We ran r2SCAN on cubic AgAlRhRu (F4̄3m, no. 216) and found that its calculated band gap is 0.00 eV.
We ran GW (G0W0 from PBE) on 2H-aluminum nitride and found that its calculated band gap is 5.60 eV. Experimentally, AlN (P63mc) has a band gap of 6.02 eV (298 K, direct).
When tetragonal DyIn₅Rh (P4/mmm, no. 123) is calculated with PBEsol, the calculated band gap is 0.00 eV.
When trigonal PdReTe₄ (P3̄m1, no. 164) is calculated with LDA, the calculated band gap is 0.00 eV.
We ran PBE on orthorhombic tantala (Pbam, no. 55) and found that its calculated band gap is 2.95 eV. Measurements on Ta2O5 (Amm2) find a band gap of 4.0 eV (powder, diffuse reflectance).
When an atomically thin sheet of Al₂GaInSe₃Te (biaxially strained in plane by -2%) is calculated with PBE0@PBE, the calculated band gap is 2.99 eV.
We ran HSE06@PBE on WMoS3Se (P3m1) (-4.5% biaxial strain in the (0001) plane, other dimensions held) and found that its calculated band gap is 1.23 eV.
When PbBi5 (P-62m) (at 6 GPa) is calculated with PBEsol, the calculated band gap is 0.00 eV.